MnAl2Sn (P4_2/mnm) (ISPIN = 1) was studied in r²SCAN, where its mean atomic volume equals 18 Å³/atom.
Within r2SCAN+rVV10, HfIrSiTe6 (Pmn21) is found to have a mean atomic volume of 29 Å³/atom.
Within r²SCAN, Sc4MoN4 (I4/m) is found to have a mean atomic volume of 12 Å³/atom.
Within r²SCAN, black dioptase (CuSiO3) (R-3) is found to have a mean atomic volume of 16 Å³/atom. When it is measured, the volume is 15.50 Å³/atom (diffraction).
Within r2SCAN+rVV10, Cu2Hg2SnSe5 (C2) is found to have a mean atomic volume of 25 Å³/atom.
Within r²SCAN, Mo5Ga2 (P2/m) (no spin) is found to have a mean atomic volume of 15 Å³/atom.
Within r²SCAN, La5Al12 (Pmmm) is found to have a mean atomic volume of 24 Å³/atom.
Within r²SCAN, MnAl2VTeSe4 (Pm) is found to have a mean atomic volume of 24 Å³/atom.